Task: estimate the GGA-PBE result for AlB2-type MgB₂ (space group P6/mmm) (ε_[11̄00] = +1.5%, uniaxial) (remark: without LO-TO splitting).
Answer: ω_max(Γ) 686 cm^-1

Q: What does GGA-PBEsol give for HfNF (space group F4̄3m) (ε_[111] = -2.4%, uniaxial) (remark: without LO-TO splitting)?
A: The ω_max(Γ) is 554 cm^-1.

Task: estimate the MACE-MPA-0 (machine-learned potential) result for Mn₂FeVO₆ (space group P4/mmm) (remark: without LO-TO splitting).
Answer: ω_max(Γ) 692 cm^-1

Task: estimate the SevenNet-l3i5 (machine-learned potential) result for RuNi₃GeSi₃ (space group Pm) (remark: without LO-TO splitting).
Answer: ω_max(Γ) 393 cm^-1

Task: estimate the MACE-MPA-0 (machine-learned potential) result for YScAlN₃ (space group P3m1) (remark: without LO-TO splitting).
Answer: ω_max(Γ) 649 cm^-1

Q: What does MACE-MPA-0 (machine-learned potential) give for Sr₂PdO₃ (space group Immm) ((100) in-plane biaxial strain of +1.5%) (remark: without LO-TO splitting)?
A: The ω_max(Γ) is 476 cm^-1.

Task: estimate the MACE-MPA-0 (machine-learned potential) result for In2GaAlO6 (space group P-6m2) (+2% biaxial strain in the (0001) plane) (remark: without LO-TO splitting).
Answer: ω_max(Γ) 699 cm^-1

Q: What does TPSS give for NaTl-type LiAl (ε_[001] = +3%, uniaxial) (remark: doubtful: the pseudopotential, basis or grid may have caused an error; without LO-TO splitting)?
A: The ω_max(Γ) is 296 cm^-1.

Task: estimate the GGA-PBE result for Ag2CO3 (space group C2/m) (on the lattice of Na2CO3) (remark: without LO-TO splitting).
Answer: ω_max(Γ) 1376 cm^-1

Task: estimate the PET-OMat-S (machine-learned potential) result for ScPb₂TaO₆ (space group Amm2) ((001) biaxial strain, ε_∥ = +2%, ε_⊥ = 0) (remark: without LO-TO splitting).
Answer: ω_max(Γ) 678 cm^-1
When unstrained ScPb2TaO6 (Fm-3m) is measured, the highest zone-centre phonon is 823 cm⁻¹ (single crystal, Raman scattering).

Q: What does PET-MAD-S 1.6 (machine-learned potential) give for TaSi4CGe4 (space group Cm) (remark: without LO-TO splitting)?
A: The ω_max(Γ) is 706 cm^-1.

Task: estimate the MACE-MPA-0 (machine-learned potential) result for Ru₃PtIrSi₅ (space group P4mm) (remark: without LO-TO splitting).
Answer: ω_max(Γ) 399 cm^-1